Simulation summary

With PBE, we obtain for orthorhombic lanthanum lutetium oxide (under uniaxial strain of +3% in the [010] direction) a longest distance from Lu to its first shell of neighbours of 2.289 Å and a mean transverse strain of -0.769 %.
With PET-OMAD-S+D3(BJ) (machine-learned potential), we obtain for monoclinic indium(II) selenide (+2.25% strain along [010], no Poisson relaxation) a lowest optical phonon at the zone centre (negative if imaginary) of 45.14 cm⁻¹.
With PBE+D3(BJ), we obtain for AgLiCl$_2$ (R$\bar{3}$m) a formation energy of -1.32 eV per atom.
With PBEsol, we obtain for Cd (Fm-3m) (remark: doubtful) a volume of 21.1 Å³ per atom. Measurements on Cd (P63/mmc) find a volume of 21.59 Å³/atom (diffraction).
With PET-OMat-S (machine-learned potential), we obtain for NbHfSr$_2$O$_6$ (I4/m) (ε$_{biax}$ = -1.5% in the (100) plane) a volume of 13.5 Å³ per atom.
With PBE+D3(BJ), we obtain for VPtTe4 (P2/m) a volume of 24.7 Å³ per atom.
With AM05, we obtain for a two-dimensional (2D) nanosheet of GaInSeTe (under an in-plane biaxial strain of +2.4%) a hole mass (harmonic mean over directions) of 0.223 m_e, an energy relative to the unstrained cell of 7.744 meV/atom and a mean in-plane stress, positive in tension of 1.362 N/m.
Calculations on AlGaNAs (Pmm2) with PBEsol yield a formation energy of -0.38 eV per atom.
Calculations on AgCo (P-6m2) with PBEsol (remark: doubtful) yield a density of states within about 0.2 eV of the Fermi level of 1.170 states/eV per atom and a spin polarisation near the Fermi level of -74.04 %.
With PBE, we obtain for Sn$_2$CuAgNi$_4$ (P4/mmm) (under uniaxial strain of -1% in the [100] direction) a density of states within about 0.2 eV of the Fermi level of 0.648 states/eV per atom.
With rSCAN, we obtain for Pb$_2$ZrTiO$_6$ (lead zirconate titanate 50/50) (Fm$\bar{3}$m) (remark: doubtful: it includes the strain energy of another functional's geometry) a formation energy of -2.65 eV per atom.
Calculations on MoZrN$_2$ (P4/mmm) with PBEsol yield a density of 8.250 g/cm³, a mean distance to the nearest neighbour of 2.209 Å, a lattice constant a of 3.123 Å, a lattice constant c of 4.439 Å and a mean distance from the Zr site to its 6 nearest neighbours of 2.212 Å.